Computed values

A neutral Ta vacancy in Zr2TaCo2Si3 (space group Cmc21) (48-atom cell, from the pure elements) was studied in r²SCAN+rVV10 (remark: doubtful: it includes the strain energy of another functional's geometry), where its formation energy E_f equals 3.47 eV.
Within rev-vdW-DF2, TaMoS3Se (space group P3m1, No. 156) is found to have a cell parameter a of 3.276 Å and a unit-cell parameter c of 12.44 Å.
Sb substituting for Sn in SnGe9Si2 (space group P3m1) (1 in 4) was studied in GGA-PBEsol, where its energy of substitution equals 0.37 eV.
VFe2Al (space group Fm-3m) was studied in GGA-PBEsol, where its cell parameter a equals 5.639 Å. Measurements on it find a = 5.76 Å.
Within GGA-PBEsol, stannite Cu2MnSnS4 is found to have a mean density of states in a window of roughly ±0.4 eV centred on EF of 0.199 states/eV per atom, a spin polarization near EF of 26.94 % and a highest spin magnetic moment among all atomic sites of 3.764 Bohr magnetons. Measurements on it find an ordered moment of 4.28 μB (for Mn, at 2 K, by neutron diffraction, on a single crystal).
LiY3S3TeSe (space group P-6) was studied in LDA, where its formation energy per atom equals -1.41 eV atom⁻¹.
LuZrPt2Au2 (space group Cm, No. 8) was studied in r²SCAN (remark: doubtful: it includes the strain energy of another functional's geometry), where its formation energy per atom equals -1.00 eV atom⁻¹.
rutile WO2(1 0 0) (slab thickness = 5.0 Å) was studied in GGA-PBE, where its WF equals 6.21 eV. In the lab, WO2 (P21/c) shows a work function of 4.95 eV.
Within PW91, the neutral V_{H} defect in AgH (space group P3m1, No. 156) (supercell of 36 atoms) is found to have a calculated largest Eg near the Fermi energy of 0.360 eV and a calculated HOMO-LUMO energy gap ΔEHL of 0.000 eV.
Within rev-vdW-DF2, Mn2SeTe (space group P4mm, No. 99) is found to have a mean density of states in a window of roughly ±0.2 eV centred on EF of 0.679 states/eV per atom, a Fermi-surface average of vF of 2.655 10⁵ m/s, a spin polarization near EF of 44.29 % and a highest spin magnetic moment among all atomic sites of 1.574 Bohr magnetons.
CaHgF4(0 1 0) (space group Cmmm, No. 65) (slab thickness = 11.1 Å) was studied in PET-MAD-S 1.6 (machine-learned potential), where its E_surf equals 0.49 J/m2.
YN(0 0 1) (space group Fm-3m, No. 225) (slab thickness = 14.5 Å) was studied in GGA-PBEsol (remark: doubtful: the gap is so narrow that the bands may be crossed or inverted), where its calculated minimum direct band gap equals 0.034 eV. When bulk YN (Fm-3m) is measured, the smallest direct gap is 1.45 eV (powder, optical absorption edge).